Task: estimate the DFT-PBE result for the La-Ni-Ga compound LaNiGa2 in Cmmm, no. 65 (uniaxially strained by +2.4% along [010]).
Answer: density of states within about 0.2 eV of the Fermi level 0.708 states/eV per atom, energy relative to the unstrained cell 4.309 meV/atom and uniaxial stress, positive in tension 3.046 GPa

Q: What does DFT (r2SCAN) give for Pb2HgSn2Te5 (lead mercury tin telluride) in P4mm, no. 99?
A: The volume is 31.8 Å³ per atom.

Task: estimate the DFT-PBE result for GaInAsSb in Pmm2, no. 25.
Answer: formation energy -0.17 eV per atom

Task: estimate the DFT-PBEsol result for ordered Hf0.5Ti0.5O2 in I-4m2, no. 119 (remark: doubtful).
Answer: lowest optical phonon at the zone centre (negative if imaginary) -123.6 cm⁻¹

Task: estimate the DFT-PBEsol result for B2 AuMn (remark: not the ground state).
Answer: density of states within about 0.2 eV of the Fermi level 0.589 states/eV per atom, mean Fermi velocity 6.384 10⁵ m/s, spin polarisation near the Fermi level -43.77 %, largest spin moment on one atom 3.977 μB, shear modulus (Hill average) 38.14 GPa and Young's modulus (Hill average) 104.5 GPa
When AuMn (CsCl type, tetragonally distorted at room temperature, P4/mmm) is measured, the ordered moment is 4.6 μB (for Mn, extrapolated to 0 K).

Task: estimate the EAM (force field) result for Co2PdNi4 in R-3m.
Answer: lowest optical phonon at the zone centre (negative if imaginary) 53.71 cm⁻¹

Task: estimate the GW (G₀W₀@PBE) result for B2PAs in P-4m2.
Answer: calculated band gap 1.81 eV

Q: What does DFT-PBE give for AgCuNiSn in Pmm2 (remark: doubtful: it includes the strain energy of another functional's geometry)?
A: The formation energy is 0.01 eV per atom.

Q: What does PET-OMat-S (machine-learned potential) give for PtAs2 (platinum arsenide) in Pnnm, no. 58?
A: The formation energy is -0.49 eV per atom.
Experiment gives PtAs2 (Pa-3) a formation enthalpy of -175.7 kJ/mol, or -0.6071 eV/atom (powder, 298 K, torsion effusion decomposition pressures).

Q: What does DFT (r2SCAN) give for Ti2CN in Cmmm, no. 65 (+1.5% shear, axes [100] and [010])?
A: The mean distance to the nearest neighbour is 2.121 Å, the shortest distance from Ti to its first shell of neighbours is 2.104 Å and the longest distance from Ti to its first shell of neighbours is 2.190 Å.

Task: estimate the rVV10 result for WZrS2Te2 in P-6m2, no. 187 (fixed WMoS2Te2 cell).
Answer: mean distance to the nearest neighbour 2.709 Å and mean distance from the Zr site to its 6 nearest neighbours 2.944 Å

Task: estimate the DFT-PBE result for ScGaAl2N4 in Pm (+1.5% biaxial strain in the (010) plane) (remark: doubtful).
Answer: hole mass (harmonic mean over directions) 1.390 m_e